Computed values

cubic Cd1 Cu4 Ti1 (space group #216) | MACE-MPA-0 (machine-learned potential) | shear modulus (Hill average) 50.87 GPa | Young's modulus (Hill average) 132.5 GPa | elastic constant C11 163.6 GPa | elastic constant C12 86.05 GPa | elastic constant C44 60.98 GPa | Poisson's ratio (Hill average) 0.303
In7P2AsSb4 (space group R3m) | DFT-r2SCAN | volume 31.5 Å³/atom
monoclinic ordered Sc0.75Al0.25N (space group #11) | DFT-r2SCAN | formation energy -1.96 eV/atom
hexagonal Cs1 P1 Zn1 (space group #187) | DFT-HSE06 | calculated band gap 1.45 eV
orthorhombic Cr1 Si6 Ti2 (space group #21) | MACE-MPA-0 (machine-learned potential) | volume 13.2 Å³/atom
Nb5CrMn4 (space group P4/mmm), -4.5% biaxial strain in the (001) plane | DFT-HSE06 | density of states within about 0.2 eV of the Fermi level 0.267 states/eV per atom
Ta2AlC MAX phase, under 5 GPa | DFT-HSE06 | volume 13.9 Å³/atom
trigonal C1 N1 Si2 V4 (space group #164) | DFT-HSE06 | elastic constant C33 371.0 GPa | elastic constant C44 203.8 GPa | Poisson's ratio (Hill average) 0.297 | longitudinal speed of sound in a polycrystal 8.409 km/s | transverse speed of sound in a polycrystal 4.518 km/s | elastic Debye temperature 677.3 K
orthorhombic Co1 Nb1 Ru3 Ti3 (space group #38) | MACE-MPA-0 (machine-learned potential) | formation energy -0.53 eV/atom
tetragonal C4 Ca1 O4 (space group #141) | DFT-PBEsol | calculated smallest direct gap 3.807 eV
SC16 GaAs, uniaxial strain ε = -1% along [110] | DFT-HSE06 | volume 21.0 Å³/atom [measured: unstrained GaAs (F-43m): volume = 22.59 Å³/atom (diffraction)]
tetragonal Ag2 Mg1 Se4 Zr1 (space group #82), using the MgAg2TiSe4 cell parameters | DFT-PBEsol | calculated band gap 1.53 eV
orthorhombic La1 Mn2 N1 Si1 (space group #63) | DFT-PBEsol | largest spin moment on one atom 1.902 μB
trigonal Al6 Rh1 Ru1 W4 (space group #164) | PET-OMat-S (machine-learned potential) (remark: without LO-TO splitting) | highest zone-center phonon 571 cm-1
tetragonal Fe1 Lu1 Si1 (space group #129) | DFT-r2SCAN (remark: doubtful: a missing or small moment may come from starting with too little spin, or none) | formation energy -0.51 eV/atom
orthorhombic Mn5 Ni3 Pd1 Pt1 (space group #38) | DFT-PBEsol | density of states within about 0.2 eV of the Fermi level 0.595 states/eV per atom | spin polarisation near the Fermi level -35.03 % | largest spin moment on one atom 3.709 μB